First-principles data

formula, space group, system, lab value, theory, cell volume per atom [Å3/atom]
orthorhombic Cu3AgTi4, "Amm2, no. 38", -1% biaxial strain in the (001) plane, -, DFT (PBEsol), 14.4
rhombohedral Mg2SSe, "R-3m, no. 166", +2.4% biaxial strain in the (11-20) plane, -, PET-OMat-S (machine-learned potential), 20.0
GeBiSbTe4, I-4m2, -, -, DFT (LDA), 31.2
hexagonal Ge3C, "P-6m2, no. 187", -, -, DFT (PBE), 18.0
cubic K2SiF6, Fm-3m, +3% biaxial strain in the (001) plane, unstrained K2SiF6 (Fm-3m): volume = 14.99 Å³/atom (diffraction), DFT (LDA), 12.8
CaPbHfTiO6, I-4, -, -, PBEsol+U, 12.5
Hf2ZrTiN4, Cmmm, -, -, PET-OMAD-S (machine-learned potential), 11.0
rhombohedral Ti3WHfC5, "R3m, no. 160", +2% uniaxial strain along [0001], -, PET-OMAD-S (machine-learned potential), 10.5